DFT results

With r2SCAN+D4, we obtain for the (100) facet of Bi2O2Se (bismuth oxyselenide) in No. 15 (d_slab = 8.3 Å) a calculated band-gap energy of 2.07 eV.
With HISS, we obtain for the LiBa2RuO6(110) surface in No. 225 (d_slab = 5.6 Å) (remark: doubtful: this k-mesh is coarse for a metal) a conduction band minimum below the vacuum level of 4.86 eV.
Calculations on K4ZnAsP in No. 160 with DFT-PBEsol yield a vt (polycrystal) of 1.921 km s⁻¹ and a Debye temperature from elastic constants of 196.1 K.
With MACE-MPA-0 (machine-learned potential), we obtain for the CaMgP(100) surface in No. 139 (d_slab = 4.1 Å) a surface energy γ of 0.68 J/m^2.
Calculations on a neutral Eu vacancy in EuMoO4Cl in C2/m (28-atom cell) with DFT-PBEsol yield a total spin magnetic moment of the cell of 17 Bohr magnetons and a maximum atom-resolved spin moment of 6.000 Bohr magnetons.
Calculations on ZrTiVSe6 in No. 8 with r2SCAN+D3(BJ) yield a D(E) averaged from about 0.4 eV below to about 0.4 eV above EF of 0.371 states/eV per atom, a spin polarization near EF of 59.32 %, a Hill shear modulus of 14.65 GPa, a Hill Young's modulus EH of 38.43 GPa, a maximum atom-resolved spin moment of 1.423 Bohr magnetons and a formation energy referenced to the C2/m phases of Ti2VSe6 and Zr2VSe6 of 8.825 meV per atom.
Calculations on Hf substituting for Ti in TiCu2Al in Fm-3m (1 in 8) with N12 yield a D(E) averaged from about 0.4 eV below to about 0.4 eV above EF of 0.482 states/eV per atom.
When CuFeO2 (R-3m) is measured, a = 3.04, c = 17.17 Å (3-layer polytype, powder). With DFT-r2SCAN, we obtain for delafossite cuprous ferrite in No. 166 a lattice constant a of 3.018 Å and a lattice parameter c of 17.25 Å.
With DFT (LDA), we obtain for Sn2SiGeS4Se4 in P-1 (remark: doubtful: it includes the strain energy of another functional's geometry) a formation energy referenced to the C2/m phases of SnGeS2Se2 and SnSiS2Se2 of -2.290 meV per atom.
Calculations on In5As2P2Sb in No. 1 with MACE-MPA-0 (machine-learned potential) yield a Hill shear modulus of 22.01 GPa, a Hill Young's modulus EH of 58.21 GPa, a highest zone-center phonon frequency of the computed cell of 303.9 1/cm, a formation energy referenced to the I-4 phases of In5As4Sb and In5P4Sb of -2.785 meV per atom, a Poisson's ratio (Hill) of 0.322 and a Vickers hardness (empirical model) of 3.324 GPa.
Calculations on a Cd_Ga center (site 1 of 3) in Sr2Pd3AuGa4 in No. 115 (site fraction 1/16) with N12 yield a D(E) averaged from about 0.4 eV below to about 0.4 eV above EF of 0.495 states/eV per atom.
As measured, undoped AgAlS2 (I-42d) has a band gap of 3.13 eV (single crystal, room-temperature gap). Calculations on a Cr_Ag center in AgAlS2 (silver aluminium sulfide) in No. 156 (site fraction 1/9) with DD-r2SCANH yield a calculated maximum gap around the Fermi energy of 2.098 eV, a calculated ε(lowest unoccupied) − ε(highest occupied) of 2.098 eV, a total spin magnetic moment of the cell of 5 Bohr magnetons and a maximum atom-resolved spin moment of 4.059 Bohr magnetons.
Calculations on Mn8Al7As in I4/mmm (close pair) with HISS yield a D(E) averaged from about 0.4 eV below to about 0.4 eV above EF of 0.334 states/eV per atom, a spin polarization near EF of -51.60 %, a total spin magnetic moment of the cell of 58.96 Bohr magnetons and a maximum atom-resolved spin moment of 4.013 Bohr magnetons.
With DFT (LDA), we obtain for a neutral Al_As center in Ga3AlAs2Sb2 in No. 35 (32 atoms per supercell, pure elements as reference) (remark: doubtful: it includes the strain energy of another functional's geometry) a formation energy of 1.96 eV.
With r2SCAN+D3(BJ), we obtain for a neutral Va_S center (site 4 of 4) in WMo2VS8 in No. 187 (36 atoms/cell) a mean outward displacement of first-shell atoms from the defect site of 0.353 Å and a maximum host-atom displacement of 1.431 Å.
Calculations on an atomically thin sheet of SnSeTe with DFT (LDA) (remark: doubtful) yield an E_vac − EF of 5.71 eV.
With WC, we obtain for the (001) surface of FeBi2F8 in C2/m (8.8 Å film) (remark: doubtful: it includes the strain energy of another functional's geometry) a surface energy γ of 0.56 J/m^2.
Calculations on an atomically thin sheet of Sn2ZnO3 in No. 59 (1-layer) with DFT-r2SCAN yield an E_vac − E_VBM of 5.54 eV.
With PET-MAD-S 1.6 (machine-learned potential), we obtain for the IrRhZnSi(110) surface in No. 216 (d_slab = 4.2 Å) a surface energy γ of 1.65 J/m^2.
Calculations on a neutral v_I center in Tb2Co2I in No. 194 (30 atoms per supercell, pure elements as reference) with PET-OMat-S (machine-learned potential) yield a formation energy of 3.02 eV.
Calculations on the NbNi2Al(110) surface in No. 123 (d_slab = 13.7 Å) with r2SCAN+rVV10 yield a D(E) averaged from about 0.2 eV below to about 0.2 eV above EF of 0.582 states/eV per atom.
With DFT-PBEsol, we obtain for ordered InP0.75As0.25 in No. 24 a calculated maximum gap around the Fermi energy of 0.319 eV and a calculated ε(lowest unoccupied) − ε(highest occupied) of 0.319 eV.
Calculations on GaAl4As2Sb3 in Cm with revTPSS yield an optical absorption threshold at 10 per micron of 2.130 eV, a R(589 nm) of 37.88 %, an index of refraction at 589 nm of 4.151, an extinction coefficient κ (λ = 589 nm) of 0.446, an index of refraction at 193 nm of 0.911 and an extinction coefficient κ (λ = 193 nm) of 2.346.
Experiment gives GeS (orthorhombic (GeS-type, Pnma)) an ionisation energy of 5.7 eV (photoemission). With rev-vdW-DF2, we obtain for an atomically thin sheet of alpha-germanium monosulfide (1-layer) (remark: doubtful: it relaxed to a cell whose proportions differ from the given one's by over 8%) an E_vac − E_VBM of 5.11 eV.